Simulation summary

tetragonal barium lanthanum zinc oxide (BaLa<sub>2</sub>ZnO<sub>5</sub>) in I4/mcm | an estimate of Ce³⁺'s light (PBEsol ΔSCF and a learned potential's force constants, scaled to measurement) | estimated E<sub>em</sub> (Ce³⁺, 5d→4f) 2.39 eV
orthorhombic Ba2SiO4 in Pnma | an estimate of Ce³⁺'s light (PBEsol ΔSCF and a learned potential's force constants, scaled to measurement) | estimated E<sub>em</sub> (Ce³⁺, 5d→4f) 3.42 eV
calcite (CaCO<sub>3</sub>) | an estimate of Ce³⁺'s light (r2SCAN+U ΔSCF and a learned potential's force constants, scaled to measurement) | estimated E<sub>em</sub> (Ce³⁺, 5d→4f) 3.58 eV
orthorhombic Gd<sub>2</sub>OSe<sub>2</sub> in Pnma | an estimate of Ce³⁺'s light (PBEsol ΔSCF and a learned potential's force constants, scaled to measurement) | estimated E<sub>em</sub> (Ce³⁺, 5d→4f) 2.43 eV
orthorhombic SrB<sub>2</sub>O<sub>4</sub> in Pbcn | an estimate of Ce³⁺'s light (r2SCAN+U ΔSCF and a learned potential's force constants, scaled to measurement) | estimated E<sub>em</sub> (Ce³⁺, 5d→4f) 3.86 eV
BaSiO3 in R-3m | an estimate of Ce³⁺'s light (r2SCAN+U ΔSCF and a learned potential's force constants, scaled to measurement) | estimated E<sub>em</sub> (Ce³⁺, 5d→4f) 3.96 eV
Y2O2(O2) in C2/m | an estimate of Ce³⁺'s light (PBEsol ΔSCF and a learned potential's force constants, scaled to measurement) | estimated E<sub>em</sub> (Ce³⁺, 5d→4f) 2.59 eV
colquiriite-type LiSrAlF<sub>6</sub> | an estimate of Ce³⁺'s light (r2SCAN+U ΔSCF and a learned potential's force constants, scaled to measurement) | estimated E<sub>em</sub> (Ce³⁺, 5d→4f) 4.29 eV
Y3InO6 in R-3 | an estimate of Ce³⁺'s light (PBEsol ΔSCF and a learned potential's force constants, scaled to measurement) | estimated E<sub>em</sub> (Ce³⁺, 5d→4f) 2.99 eV
NaCaLuF6 in Imm2 | an estimate of Ce³⁺'s light (r2SCAN+U ΔSCF and a learned potential's force constants, scaled to measurement) | estimated E<sub>em</sub> (Ce³⁺, 5d→4f) 3.92 eV
α-CaZn<sub>2</sub>(PO<sub>4</sub>)<sub>2</sub> | an estimate of Ce³⁺'s light (r2SCAN+U ΔSCF and a learned potential's force constants, scaled to measurement) | estimated E<sub>em</sub> (Ce³⁺, 5d→4f) 3.66 eV
cubic cesium strontium hydride (CsSrH<sub>3</sub>) in Pm-3m | an estimate of Ce³⁺'s light (r2SCAN+U ΔSCF and a learned potential's force constants, scaled to measurement) | estimated E<sub>em</sub> (Ce³⁺, 5d→4f) 2.15 eV
γ-Y2Si2O7 in P21/c | an estimate of Ce³⁺'s light (PBEsol ΔSCF and a learned potential's force constants, scaled to measurement) | estimated E<sub>em</sub> (Ce³⁺, 5d→4f) 3.43 eV
monoclinic La<sub>2</sub>SiO<sub>4</sub>(CN<sub>2</sub>) in P2<sub>1</sub>/c | an estimate of Ce³⁺'s light (r2SCAN+U ΔSCF and a learned potential's force constants, scaled to measurement) | estimated E<sub>em</sub> (Ce³⁺, 5d→4f) 3.60 eV
SrHfO3 in R-3 | an estimate of Ce³⁺'s light (r2SCAN+U ΔSCF and a learned potential's force constants, scaled to measurement) | estimated E<sub>em</sub> (Ce³⁺, 5d→4f) 3.29 eV
cubic Gd<sub>2</sub>O<sub>3</sub> | an estimate of Ce³⁺'s light (r2SCAN+U ΔSCF and a learned potential's force constants, scaled to measurement) | estimated E<sub>em</sub> (Ce³⁺, 5d→4f) 1.89 eV